DFT results

At the MACE-MPA-0 (machine-learned potential) level, ZnK6S4 in P6_3mc, #186 (ε_[11-20] = -0.75%, uniaxial) shows a volume of 29.4 Å3/atom. According to DFT (LDA), MoTiS2Se2 in P3m1, #156 (at the lattice parameters of WMoS2Se2) has a D(E) averaged from about 0.2 eV below to about 0.2 eV above E_F of 0.277 states/eV per atom. At the PET-OMat-S (machine-learned potential) level, FeBiSc2O6 in R3, #146 ((11-20) in-plane biaxial strain of +3%) shows an E_strain of 14.26 meV/atom and an average of the two in-plane principal stresses (tension taken as positive) of 5.817 GPa. According to DFT-r2SCAN, WP in P-6m2, #187 has a volume of 14.5 Å3/atom. Experiment gives WP (Pnma) a volume of 14.39 Å³/atom (diffraction). According to BLYP, GaAgRe2 in P4/mmm, #123 (external pressure of 4 GPa) has a D(E) averaged from about 0.2 eV below to about 0.2 eV above E_F of 0.865 states/eV per atom and a Fermi-surface average of v_F of 4.427 10⁵ m/s. According to DFT-PBEsol, Ti2NbVO8 in C2/m (at 6 GPa) has a net spin moment of 0.17 Bohr magnetons per atom. At the DFT-PBEsol level, a sheet of CaCl2 (-3% uniaxial strain in its plane, at right angles to a shortest lattice vector) shows a mean distance to the closest neighbouring atom of 2.697 Å, a thickness between the outermost atoms of 2.831 Å, a min. Cl–1NN distance of 2.697 Å, a first-shell Cl bond distance (max.) of 2.723 Å and an in-plane transverse strain of 0.730 %. According to DFT (LDA), TiCo2Be in Fm-3m has a Fermi-surface average of v_F of 3.361 10⁵ m/s. According to DFT-PBEsol, MoZnBa2O6 in Fm-3m, #225 has an a of 8.092 Å, a density of 6.669 g/cc and a mean distance to the closest neighbouring atom of 2.132 Å. When it is measured, a = 8.103 Å. At the PBE+D3(BJ) level, TaWS2Se2 in P3m1 (+1.5% biaxial strain in the (0001) plane, other dimensions held) shows a D(E) averaged from about 0.4 eV below to about 0.4 eV above E_F of 0.341 states/eV per atom, an E_strain of 6.376 meV/atom and an average of the two in-plane principal stresses (tension taken as positive) of 3.579 GPa. According to PBE+D3(BJ), Sb2AsPF in C2/m, #12 ((001) in-plane biaxial strain of -2%) has a D(E) averaged from about 0.2 eV below to about 0.2 eV above E_F of 0.159 states/eV per atom, an E_strain of 4.950 meV/atom and an average of the two in-plane principal stresses (tension taken as positive) of -1.831 GPa. According to DFT-PBEsol, PtTiRb4Br12 in P-3m1, #164 ((0001) in-plane biaxial strain of -0.8%) (remark: doubtful) has a directional harmonic mean hole mass ⟨1/m_h*⟩⁻¹ of 1.213 m_0. At the DFT-PBE level, Co2Tm5As in Amm2, #38 (remark: 4f levels left out) shows a theoretical E_g sampled on the k-grid (possibly larger than the full-zone gap, set to 0 when less than 0.1 eV) of 0.00 eV. According to DFT-PBE, a sheet of YI3 has a mean distance to the closest neighbouring atom of 3.043 Å, a thickness between the outermost atoms of 3.535 Å, an a of 7.699 Å and an avg. NN distance at the Y site (6 neighbors) of 3.043 Å. At the DFT-r2SCAN level, wolframite WNiO4 (nonmagnetic calculation) shows a relative energy E_rel (FM-initialized state taken as zero) of 1341 meV per Ni atom. At the rev-vdW-DF2 level, B6N5P in Amm2, #38 (remark: doubtful) shows a directional harmonic mean hole mass ⟨1/m_h*⟩⁻¹ of 0.435 m_0. According to DFT-PBE, MgGeSn2O6 in R3 has a density of 5.628 g/cc, a mean distance to the closest neighbouring atom of 2.095 Å, an a of 5.452 Å and a c of 14.79 Å. According to GW (G0W0 from PBE), hexagonal La2O3 in P-3m1, #164 has a theoretical lowest direct band-gap energy E_dir of 5.306 eV. Measurements on La2O3 (C-form, Ia-3) find an optical gap of 5.6 eV (film, onset of strong absorption, UV absorption edge). At the revTPSS level, orthorhombic FeB4 shows a D(E) averaged from about 0.2 eV below to about 0.2 eV above E_F of 0.316 states/eV per atom. According to DFT-r2SCAN, MgTiO3 in R-3 (on the lattice of CdTiO3) has a conduction-band effective mass of 3.80 m_0. At the SevenNet-l3i5 (machine-learned potential) level, SnHf2O6 in Immm, #71 shows a volume of 11.1 Å3/atom. At the DFT-PBEsol level, HfMoN2 in C2/m shows a formation energy of -1.25 eV/atom. At the DFT-PBEsol level, Bi3Al2Ga in Imm2, #44 shows a wavenumber of the lowest-lying optical phonon at the Brillouin zone centre (negative if imaginary) of 37.94 cm⁻¹. At the DFT-PBEsol level, Ga3NAs2 in P3m1, #156 shows a density of 5.503 g/cc, a mean distance to the closest neighbouring atom of 2.202 Å, an a of 3.745 Å, a c of 9.265 Å and an avg. NN distance at the N site (4 neighbors) of 2.149 Å.